Simulation summary

At the PET-MAD-S 1.6 (machine-learned potential) level, Cu7P (space group Fm-3m) shows a formation enthalpy of 0.05 eV atom⁻¹.

When unstrained NbRh (P4/mmm) is measured, the volume is 15.38 Å³/atom (diffraction). At the r²SCAN level, NbRh (space group P4/mmm) (-0.8% biaxial strain in the (100) plane) shows a mean atomic volume of 15.5 A^3/atom.

At the SevenNet-0 (machine-learned potential) level, Sc6SiGeC2 (space group Fm-3m) (ε_biax = -0.8% in the (001) plane) (remark: without LO-TO splitting) shows a highest optical phonon frequency at Γ of 602 1/cm.

According to PBEsol, LiCa2NTe (space group P4/mmm) has a min. optical phonon freq. at Γ (imag. as negative) of 108.0 1/cm, a lattice thermal conductivity (κxx + κyy + κzz)/3 at room temperature of 4.756 W/(m K), a κL (⊥ c, 300 K) of 5.028 W/(m K), a lattice thermal conductivity in the c direction at room temperature of 4.212 W/(m K) and a lattice thermal conductivity (κxx + κyy + κzz)/3 at room temperature with one isotope per element of 4.886 W/(m K).

According to r²SCANh, YScN2 (space group Pmmn) (ε_biax = +1.5% in the (001) plane) has a calculated minimum vertical band gap of 1.058 eV.

At the OFR2 level, TiSi (titanium monosilicide) (space group P4/mmm) (same cell size and shape as TiAl) (remark: doubtful) shows an average electron speed at the Fermi level of 4.244 10⁵ m/s.

At the HSE06 level, Ac2Lu2Te5S (space group Cm) (ε_biax = -2.4% in the (010) plane) shows a calculated minimum vertical band gap of 1.275 eV, an E(ε) − E(0) of 12.23 meV/atom and a mean in-plane stress (negative in compression) of -2.545 GPa.

At the SCAN level, Nb4Si3GeS4 (space group I-42m) shows a calculated bandgap energy of 0.00 eV.

At the PBEsol level, RbBe2BO3F2 (space group R32) shows a static dielectric constant of 5.2.

According to N12, Cu2CdTiS4 (space group I-42m) has a formation enthalpy of -0.64 eV atom⁻¹.

At the HSE06 level, Ta3VW4 (space group P4/mmm) shows a min. optical phonon freq. at Γ (imag. as negative) of 22.71 1/cm.

According to PET-OMAD-S (machine-learned potential), Al8P5Sb3 (space group Pm) (remark: without LO-TO splitting) has a highest optical phonon frequency at Γ of 428 1/cm.

According to HISS, Cd2Si2AsN3 (space group C2) has a calculated bandgap energy of 1.46 eV.

According to SG4, HfPS (space group P4/nmm) (remark: without LO-TO splitting) has a highest optical phonon frequency at Γ of 380 1/cm.

According to AM05, KMgBiBr6 (space group P312) (remark: doubtful) has an electron effective mass of 0.93 m0.

At the MS-PBEl level, CuAl (space group Pmmm) (same cell size and shape as PtAl) shows a density of electronic states g(E) within roughly 0.2 eV on either side of the Fermi level of 0.361 states/eV per atom.